{"formula": "rock-salt SrTe", "sg": "Fm-3m", "xc": "r2SCAN+rVV10", "volume per atom [Å3/atom]": 37.2}
{"formula": "GeSiO₄", "sg": "Cc", "xc": "MACE-MPA-0+D3(BJ) (machine-learned potential)", "volume per atom [Å3/atom]": 18.4}
{"formula": "Ni₃Ag₂CuSn₂", "sg": "Pmm2", "case": "+3% biaxial strain in the (001) plane", "xc": "r²SCAN", "cell parameter a [Å]": 4.297, "cell length b [Å]": 4.354, "c [Å]": 6.347, "mass density [g/cm^3]": 9.687, "mean nearest-neighbour distance [Å]": 2.611, "d_min(Ag–first shell) [Å]": 2.692}
{"formula": "YBi₂O₄Cl", "sg": "P4/mmm", "xc": "PBEsol", "cell parameter a [Å]": 3.845, "c [Å]": 8.830, "mass density [g/cm^3]": 7.713, "mean nearest-neighbour distance [Å]": 2.381, "d_min(Cl–first shell) [Å]": 3.331, "largest Cl–ligand distance in the first coordination shell [Å]": 3.845, "experiment": "a = 3.849, c = 8.885 Å (powder X-ray diffraction)"}
{"formula": "Be₃ZnS₃Se", "sg": "R3m", "xc": "PET-OMat-S (machine-learned potential)", "elastic tensor component C44 [GPa]": 46.28, "Poisson's ratio (Hill)": 0.234, "longitudinal acoustic velocity (polycrystalline average) [km/s]": 6.632, "transverse sound velocity v_t of the polycrystalline aggregate [km/s]": 3.907, "Debye temperature from elastic constants [K]": 505.4}
{"formula": "BiAlO₃", "sg": "R3̄c", "xc": "LDA", "calculated direct band gap [eV]": 2.661}
{"formula": "Al₅Sb₃As₂", "sg": "I4̄m2", "xc": "PET-OMat-S (machine-learned potential)", "E_f [eV per atom]": -0.25}
{"formula": "Pt₂LiAg₃H₄", "sg": "C2", "xc": "PBE", "volume per atom [Å3/atom]": 11.8}
{"formula": "KBe₂BO₃F₂", "sg": "R32", "case": "started as R32", "xc": "PBEsol", "volume per atom [Å3/atom]": 11.8, "experiment": "volume = 11.78 Å³/atom (diffraction)"}
{"formula": "MnNiAl₂", "sg": "P4/mmm", "xc": "PBEsol", "density of states N(E) averaged over approximately E_F ± 0.2 eV [states/eV per atom]": 0.439, "average v_F [10⁵ m/s]": 4.534, "spin polarization P close to the Fermi level [%]": -28.09, "largest atomic spin magnetic moment [Bohr magnetons]": 1.988}
{"formula": "rock-salt PbTe", "sg": "Fm3̄m", "case": "+1% uniaxial strain along [001]", "xc": "HSE03", "calculated energy band gap [eV]": 1.10, "experiment": "unstrained PbTe (rock salt, Fm-3m): band gap = 0.31 eV (300 K)"}
{"formula": "In3Ga2SbN6", "sg": "P3m1", "case": "on the lattice of In3Ga2AlN6", "xc": "PBE", "calculated energy band gap [eV]": 0.00}
{"formula": "Cd5S2Se2Te", "sg": "I-4m2", "case": "-0.75% biaxial strain in the (100) plane", "xc": "LDA", "volume per atom [Å3/atom]": 26.9}
{"formula": "ScAlO₃", "sg": "R3", "case": "R3 order with 62% unlike pairs", "xc": "PBEsol", "volume per atom [Å3/atom]": 10.0, "experiment": "ScAlO3 (Pnma): volume = 9.30 Å³/atom (283 K, diffraction)"}
{"formula": "In₅PAs₄", "sg": "R3m", "xc": "LDA", "calculated energy band gap [eV]": 0.00}
{"formula": "PbSi3Ge4", "sg": "P3m1", "case": "-3% biaxial strain in the (0001) plane", "xc": "MACE-MPA-0 (machine-learned potential)", "volume per atom [Å3/atom]": 23.2}
{"formula": "Ge2ZrSnO6", "sg": "Fm-3m", "xc": "PBEsol", "remark": "without LO-TO splitting", "highest phonon wavenumber at q = 0 (without LO–TO splitting) [cm^-1]": 874}
{"formula": "1T-SnSe2", "sg": "P-3m1", "xc": "r2SCAN+rVV10", "calculated energy band gap [eV]": 0.60, "experiment": "band gap = 1.31 eV (indirect absorption edge at 5-300 K)"}
{"formula": "NbSbO₅", "sg": "Cc", "case": "-2.4% biaxial strain in the (001) plane, other dimensions held", "xc": "MACE-MPA-0 (machine-learned potential)", "energy relative to the unstrained structure [meV per atom]": 13.18, "average in-plane stress (σ_xx + σ_yy)/2 (tensile > 0) [GPa]": -7.474}
{"formula": "La₂MnTiO₆", "sg": "Fm3̄m", "xc": "PBEsol", "E_f [eV per atom]": -2.99}
{"formula": "CsK₂ScV₂O₈", "sg": "P3̄m1", "case": "-2% uniaxial strain along [11-20]", "xc": "PET-OMat-S+D3(BJ) (machine-learned potential)", "energy relative to the unstrained structure [meV per atom]": 2.228, "tension-positive uniaxial stress [GPa]": -2.227}
{"formula": "pyrite-type PtP2", "sg": "Pa-3", "xc": "PBEsol", "E_f [eV per atom]": -0.78}
{"formula": "YSc₂InN₄", "sg": "P4/mmm", "xc": "PBE", "bulk modulus B [GPa]": 175}
{"formula": "Li₂HOCl", "sg": "Pnma", "xc": "PBE+D3(BJ)", "E_f [eV per atom]": -1.73}
{"formula": "CdZnF₄", "sg": "Cmmm", "case": "-1% uniaxial strain along [100]", "xc": "PBEsol", "cell parameter a [Å]": 6.896, "cell length b [Å]": 7.005, "c [Å]": 3.327, "mass density [g/cm^3]": 5.244, "mean nearest-neighbour distance [Å]": 2.059, "d_min(F–first shell) [Å]": 1.981}
{"formula": "Cd₄HgSe₅", "sg": "Cm", "xc": "HSE06@PBE", "calculated energy band gap [eV]": 1.02}
{"formula": "Pb₃CdTe₄", "sg": "Imma", "case": "-2.4% biaxial strain in the (100) plane", "xc": "GFN1-xTB (tight binding)", "volume per atom [Å3/atom]": 28.4}
{"formula": "B2NAs", "sg": "R3m", "case": "on the lattice of B2NP", "xc": "PBE", "density of states N(E) averaged over approximately E_F ± 0.2 eV [states/eV per atom]": 0.069}
{"formula": "SnGeCO", "sg": "P3m1", "xc": "PBE+D3(BJ)", "remark": "doubtful", "c [Å]": 6.509, "Sn-site bond length averaged over the 3 nearest neighbours [Å]": 2.335}
{"formula": "Ni₅Cu₃In₄", "sg": "P3m1", "xc": "LDA", "remark": "doubtful: it includes the strain energy of another functional's geometry", "E_f [eV per atom]": -0.01}
{"formula": "GeBiSbTe₄", "sg": "P2/m", "case": "+1% biaxial strain in the (100) plane", "xc": "PBE", "cell parameter a [Å]": 7.448, "cell length b [Å]": 4.390, "c [Å]": 13.80, "mass density [g/cm^3]": 6.856, "mean nearest-neighbour distance [Å]": 3.003, "d_min(Te–first shell) [Å]": 2.957}
{"formula": "CaAl2", "sg": "I4/mmm", "xc": "PBE", "wavenumber of the lowest-lying optical phonon at the Brillouin zone centre (negative if imaginary) [cm^-1]": 162.3}